Simulation summary

DFT-HSE06 predicts that Ge₂N₂S in I4/mmm (remark: without LO-TO splitting) has a highest-frequency Γ mode without LO–TO splitting of 703 cm^-1.
DFT-PBEsol predicts that Y₄NS₃ in Cmmm has a density of states within about 0.2 eV of the Fermi energy of 0.321 states/eV per atom, a modulus of rigidity (Hill average) of 70.03 GPa, a modulus of elasticity (Hill average) of 173.4 GPa, a Poisson's ratio νH in the Hill approximation of 0.238, a polycrystalline longitudinal sound velocity of 6.312 km/s and a polycrystalline transverse sound velocity of 3.699 km/s.
LAK predicts that CsBe₄P₃ in P4/mmm (-1% uniaxial strain along [100]) has an average volume per atom of 17.2 Å³/atom.
PET-OMAD-S (machine-learned potential) predicts that Ti2CO in R3m has a second-order elastic constant C44 of 117.1 GPa, a Poisson's ratio νH in the Hill approximation of 0.240, a polycrystalline longitudinal sound velocity of 8.956 km/s, a polycrystalline transverse sound velocity of 5.240 km/s and an elastic Debye temperature θD of 809.4 K.
DFT-r2SCAN gives Ca₃MgCu₂ in P4/mmm (+0.5% biaxial strain in the (100) plane) an average volume per atom of 25.2 Å³/atom.
MS1 gives Mg₆TiO₈ in Fm3̄m (+1.5% uniaxial strain along [001], other dimensions held) a calculated band gap of 4.21 eV.
HSE06+BSE gives K₂MgBrClI₂ in Immm a n_BSE(589 nm) of 1.983.
When unstrained SnO2 (P42/mnm) is measured, the volume is 11.91 Å³/atom (diffraction). PET-OMat-S+D3(BJ) (machine-learned potential) gives rutile SnO₂ (-1.2% uniaxial strain along [100]) an average volume per atom of 12.4 Å³/atom.
In the lab, unstrained LaNbO4 (monoclinic fergusonite, C2/c) shows a band gap of 4.35 eV (powder, UV-vis diffuse reflectance). r2SCANh predicts that fergusonite LaNbO₄ (+2% biaxial strain in the (010) plane, other dimensions held) has a calculated band gap of 5.16 eV.
rVV10 predicts that PbCl4 in C2/c (at 4.5 GPa) has a lowest zone-centre optic mode frequency (negative when imaginary) of 38.94 cm^-1.
DFT-r2SCAN gives V₆Pd₂CuAu in Amm2 an average distance from Au to its 14 nearest neighbors of 2.844 Å.
HSE12 gives Al2BiSbO8 in Immm an electron effective mass m* of 0.28 m_e.
DFT-r2SCAN gives MnHfBr₆ in R3̄ (on the lattice of MnPtBr6) a total magnetic moment per atom of 0.00 μB per atom.
Measurements on Pd3Sn (Pm-3m) find a volume of 15.61 Å³/atom (diffraction). PET-OMat-S (machine-learned potential) gives L12 Pd₃Sn in Pm3̄m an average volume per atom of 16.5 Å³/atom.
Measurements on unstrained SnSe2 (P-3m1) find a volume of 25.74 Å³/atom (diffraction). r2SCAN+D3(BJ) predicts that 1T-SnSe₂ in P3̄m1 (+1% uniaxial strain along [0001]) has an average volume per atom of 26.5 Å³/atom.
r2SCAN+SOC gives Y₂ScPt₆Pd₃ in C2/m (+1.5% biaxial strain in the (010) plane) an average volume per atom of 17.0 Å³/atom.
As measured, HfB2 (P6/mmm) has a band gap of 0 eV (a metal, no gap). DFT-PBEsol predicts that hexagonal HfB₂ has a calculated band gap of 0.00 eV.
DFT-PBEsol predicts that In₄Al₂N₃P₃ in C222 has an elastic Debye temperature θD of 368.3 K.
DFT (LDA) predicts that Hg₂Be₃S₃Te₂ in R3m (remark: doubtful: it includes the strain energy of another functional's geometry) has a ΔHf of -0.40 eV atom⁻¹.
DFT (LDA) gives W2PtPd3 in Pmm2 (remark: doubtful: it includes the strain energy of another functional's geometry) a ΔHf of -0.20 eV atom⁻¹.
OFR2 gives HfInS₂ in R3̄m a density of states within about 0.2 eV of the Fermi energy of 0.412 states/eV per atom and an average electron speed at the Fermi level of 5.783 10⁵ m/s.
DSH gives NOClF₄ in I4cm a calculated direct gap Eg,dir of 6.554 eV.
B1WC gives KRbNa₂Cd₂Te₄ in C222 a calculated band gap of 1.84 eV.
RPA@r2SCAN gives Pt₂AgGa₂ in P3̄m1 a ΔHf of -0.41 eV atom⁻¹.